Calculated properties

- triclinic Mo2Y5LaO12 in No. 1: WC total magnetic moment per atom 0.30 μB/atom
- hexagonal GaMoB4 in No. 191: OFR2 (remark: doubtful: it relaxed to a cell whose proportions differ from the given one's by over 8%) ΔH_f 0.03 eV/atom
- hexagonal vanadium monoselenide in No. 194, (0001) plane strained biaxially by -2.4%, remaining dimensions unchanged: r2SCAN meta-GGA (remark: not the ground state) nearest-neighbor distance averaged over all atoms 2.638 angstrom, minimum first-shell distance around V 2.638 angstrom, longest V bond length in the first coordination shell 3.099 angstrom
- rhombohedral NbBiBa2O6 in No. 148, biaxial ε_∥ = +2%, (0001) plane: DFT (PBEsol) (remark: without LO-TO splitting) top zone-centre optical mode 715 1/cm
- rhombohedral SnGe2C in No. 160: PET-OMAD-S (machine-learned potential) ΔH_f 0.44 eV/atom
- monoclinic AgCuLa2Zn2P4 in No. 8: SCAN+rVV10 calculated bandgap energy 0.37 eV
- monoclinic CdAg2SiS3Se in No. 8: DSH calculated bandgap energy 2.12 eV
- tetragonal Au2Hf in No. 139: r2SCAN meta-GGA (remark: without LO-TO splitting) top zone-centre optical mode 145 1/cm
- monoclinic Pb6SSe5 in No. 12: r2SCAN meta-GGA lowest Γ-point phonon frequency excluding acoustic modes (imaginary reported as negative) 13.60 1/cm
- trigonal MoHf2SiC4 in No. 156, under uniaxial strain of +2.25% in the [1-100] direction: optB88-vdW volume per atom 13.9 Å³/atom
- monoclinic SbO2F in No. 9: HSE06+D3(BJ) lowest Γ-point phonon frequency excluding acoustic modes (imaginary reported as negative) 175.1 1/cm
- orthorhombic CdPd in No. 62: r2SCAN meta-GGA volume per atom 17.0 Å³/atom [observed: CdPd (P4/mmm): volume 16.64 Å³/atom (diffraction)]
- BaSrCoPdN in Imma: SevenNet-0 (machine-learned potential) Debye temperature from elastic constants 227.1 K
- tetragonal NbMoTi2C4 in No. 99: PET-MAD-S 1.6 (machine-learned potential) lowest Γ-point phonon frequency excluding acoustic modes (imaginary reported as negative) 104.5 1/cm
- MgScZnGa in Pmmm: DFT (PBEsol) bulk modulus B_0 72 GPa
- trigonal Al2Pt2Ir in No. 164: r2SCAN meta-GGA (remark: without LO-TO splitting) top zone-centre optical mode 360 1/cm